Simulation summary

formula; space group; case; expt.; method; average volume per atom [Å^3/atom]
tetragonal BiClO; -; -; volume = 18.52 Å³/atom (diffraction); r²SCAN+D4; 18.7
GaGe2La2; Cmcm, No. 63; -; -; LDA; 23.3
GeNaNi2O6; P1, No. 1; -; -; r²SCAN+rVV10; 11.5
Zr2W3C5; P63/mmc; -; -; r²SCAN; 11.2
CrCsTe2; R-3m, No. 166; -; -; r²SCAN+rVV10; 32.2
RbTl3PbTe3; C2/m; -; -; r²SCAN+rVV10; 33.8
BCoMo; P-62m, No. 189; -; BCoMo (Pnma): volume = 10.39 Å³/atom (diffraction); r²SCAN; 10.2
I4InNa; I-4, No. 82; -; I4InNa (P21/c): volume = 42.34 Å³/atom (diffraction); PBE; 54.4
CdMg3S4; R-3m, No. 166; -; -; HSEsol; 17.9
Pt3Sc; Pm-3n, No. 223; -; Pt3Sc (Pm-3m): volume = 15.50 Å³/atom (diffraction); PBE; 17.0
Fe2O4Rb; C2/m, No. 12; -; -; r²SCAN+U; 14.6
LaMnO3; R-3c, No. 167; -; volume = 11.80 Å³/atom (diffraction); r²SCAN; 12.0
Ba2O5Tl2; Cc, No. 9; -; Ba2O5Tl2 (Pnma): volume = 18.17 Å³/atom (diffraction); r²SCAN; 18.4
AgO; P21/c; -; volume = 13.33 Å³/atom (diffraction); HSE06; 14.0
NaB3O5; Cc; no spin; NaB3O5 (P21/c): volume = 11.12 Å³/atom (diffraction); PBE; 11.2
P2Sc; Pnma, No. 62; -; -; r²SCAN; 16.4
BCuS3Zn; Cc, No. 9; -; -; r²SCAN; 15.8
F3LiV; Cmc21, No. 36; -; -; r²SCAN+U; 11.4
MgC2; P42/mnm; -; -; r²SCAN; 12.8
MnPSe3; R-3, No. 148; -; -; r²SCAN+rVV10; 23.4
HfP2Sr; R-3m, No. 166; -; -; r²SCAN+rVV10; 22.5
LiNiPdF6; P42nm; -; -; r²SCAN; 11.2
hexagonal AgCl6CrCs2; -; -; -; r²SCAN+U; 28.0
MnO4Re; P-1, No. 2; -; -; r²SCAN; 10.7
WCoP; P-62m; -; -; PBE; 12.3
ReSiZr; P-62m, No. 189; -; -; r²SCAN; 16.0
BrH5SSi; Cm, No. 8; -; -; r²SCAN+rVV10; 15.6
AuPS4; P-1; -; -; PBE; 36.0
IMoS; F-43m, No. 216; -; -; r²SCAN+rVV10; 23.3
GdSi4Th; P6/mmm, No. 191; -; -; r²SCAN; 19.8
B2O6SrTi; R-3c, No. 167; -; -; r²SCAN; 11.3
AlLu2Ni2; Immm, No. 71; -; -; r²SCAN; 17.5